Sb4Se3Te3 (C2/m, #12) / PBE+D3(BJ) / volume 29 Å³/atom
LaGdO2Te (P3m1, #156) / DFT-PBE / volume 21 Å³/atom
Cd3STe2 (I-4m2, #119) / DFT-PBE / volume 33 Å³/atom
GeSi2O6 (C2, #5), biaxial ε_∥ = +1%, (001) plane / PET-OMat-S (machine-learned potential) / volume 14 Å³/atom
WCu (P4/mmm, #123), biaxial ε_∥ = -1%, (001) plane / DFT-PBEsol / volume 14 Å³/atom
clausthalite (PbSe), +0.8% [110] uniaxial strain / PET-MAD-S 1.6 (machine-learned potential) / volume 30 Å³/atom; vs expt.: unstrained PbSe (Fm-3m): volume = 28.71 Å³/atom (diffraction)
Mo2Ru3 (P-3m1, #164), at 2.5 GPa / DFT-r2SCAN / volume 14 Å³/atom
HfSnSi2O8 (Pmmm, #47) / MACE-MPA-0 (machine-learned potential) / volume 10 Å³/atom